Ni3Nb3B2P [P-62m] was studied in r2SCAN meta-GGA, where its crystal density equals 8.03 g/cc, its energy above the convex hull of competing phases equals 61 meV/atom, its cohesion energy equals 6.11 eV atom⁻¹ and its electronic density of states at the Fermi level N(EF) equals 0.48 per eV per atom. MnBiSe2Cl [C2/m] was studied in r2SCAN+rVV10, where its computed band-gap energy equals 1.3 eV. Sn2KCsO3 [R32] (start: HSE06) was studied in GW (G0W0@HSE06), where its computed band-gap energy equals 2.8 eV. Within r2SCAN meta-GGA, In2SrP2 [P6_3/mmc] (gap: G0W0, wavelength: 589, thickness: 500) is found to have a computed Kane parameter Ep for the transition across the lowest direct bandgap of 3.18 eV. Bi4As2Te3 [P-3m1] was studied in r2SCAN+rVV10, where its crystal density equals 8.10 g/cc, its energy above the convex hull of competing phases equals 28 meV/atom and its cohesion energy equals 2.79 eV atom⁻¹. Within r2SCAN+rVV10, AlSiTe3 [P-31m] is found to have a magnetization M of 0.0 μB/atom. Within HSE06 hybrid DFT, CrBO3 [R-3c] is found to have a spin-alignment-induced bandgap narrowing in HSE06 of 0.26 eV and an Eg (HSE06, FM) of 4.24 eV. CsTaTe3 [P63/mmc] was studied in r2SCAN meta-GGA, where its volume equals 37 Å³/atom. GeAs2 [Pbam] was studied in r2SCAN+rVV10, where its magnetization M equals 0.0 μB/atom. When La4O4Se3 (Amm2) is measured, the band gap is 1.9 eV (powder, diffuse reflectance). Within G0W0 with spin-orbit coupling, La4O4Se3 [P-1] is found to have a computed band-gap energy of 1.9 eV. Ca4Bi2O [I4/mmm] was studied in HSE06 hybrid DFT, where its computed min. direct gap equals 1.76 eV. Within r2SCAN+U, Fe3Mn2F15 [C2] is found to have a largest altermagnetic band splitting of 0.32 eV and an average altermagnetic (AM) splitting of opposite-spin bands of 0.122 eV. Within GGA-PBE, FeScB2O6 [R-3] is found to have a volume of 10 Å³/atom. Within r2SCAN+rVV10, IrLuS3 [Pnma] is found to have a volume of 18 Å³/atom. MgLi2Ge [P6_3mc] was studied in HSE06 hybrid DFT, where its crystal density equals 2.64 g/cc and its energy above the convex hull of competing phases equals -26 meV/atom. Within GGA-PBEsol, TlCuAc2 [P4/mmm] is found to have a ΔHf of -0.2 eV atom⁻¹. Measurements on SnO (P4/nmm) find a band gap of 0.7 eV (indirect, optical absorption). Within HSE06 hybrid DFT, SnO [Pca2_1] is found to have a computed band-gap energy of 2.3 eV. AgBiOS [P4/nmm] was studied in r2SCAN meta-GGA, where its volume equals 18 Å³/atom. SiAsH [P3m1] was studied in r2SCAN+rVV10, where its volume equals 19 Å³/atom. TiFe3O6 [P1] was studied in r2SCAN+U, where its E(lowest non-FM order) − E(FM) equals -83 meV per magnetic atom. In2MgSe4 [P2_1/m] was studied in r2SCAN meta-GGA, where its volume equals 28 Å³/atom. SnIBr [Pnma] was studied in r2SCAN+rVV10, where its ΔHf equals -0.7 eV atom⁻¹. Within r2SCAN meta-GGA, CuPd2Fe [I4/mmm] is found to have a ΔHf of -0.2 eV atom⁻¹. HfMgK2Se4 [P2/c] was studied in r2SCAN+rVV10, where its volume equals 26 Å³/atom. Within a learned potential, harmonic, on a structure that the potential relaxed and DFT didn't, Bi2TeO6 [P2_1/c] is found to have a wavenumber of the lowest-lying q = 0 optical phonon computed with an ML potential (negative for an unstable mode) of 34 cm⁻¹, a highest Γ-point phonon frequency without LO-TO splitting (machine-learning potential) of 831 cm⁻¹, a lowest vibrational wavenumber among modes that double the unit cell (machine-learned force field, negative when imaginary) of 20 cm⁻¹, a largest imaginary phonon frequency from a machine-learning potential (given as negative, 0 if none) of 0 cm⁻¹, an upper limit of the phonon spectrum predicted by an ML potential of 831 cm⁻¹ and a ⟨ωph⟩ (ML potential) of 336 cm⁻¹. Within r2SCAN meta-GGA, LaLiRb2Br6 [Fm-3m] is found to have a shear modulus of 8 GPa and a Young's modulus of elasticity of 21 GPa. FeCuNa2O4 [P2_1/m] was studied in r2SCAN meta-GGA, where its ΔHf equals -1.4 eV atom⁻¹. Within r2SCAN+rVV10, Hg3Cs2Te4 [P4_2/mbc] is found to have a crystal density of 6.41 g/cc, an energy above the convex hull of competing phases of 39 meV/atom and a cohesion energy of 2.11 eV atom⁻¹. Within r2SCAN meta-GGA, Y2Ni3 [Cmce] is found to have a magnetization M of 0.0 μB/atom. Experiment gives TlNO2 (cubic, Pm-3m) a formation enthalpy of -142 kJ/mol, or -0.368 eV/atom (298 K). Within GGA-PBEsol, TlNO2 [P3_121] is found to have a ΔHf of -0.5 eV atom⁻¹. Rb2HgMnCl6 [Fm-3m] was studied in r2SCAN meta-GGA, where its maximum local magnetic moment equals 4.34 μ_B, its volume magnetization μ0M equals 0.00 T and its E(lowest non-FM order) − E(FM) equals -39 meV per magnetic atom. Sr2Sc2B4O11 [P-1] was studied in evGW0 from r2SCAN, where its minimum direct band gap (evGW0) equals 8.32 eV.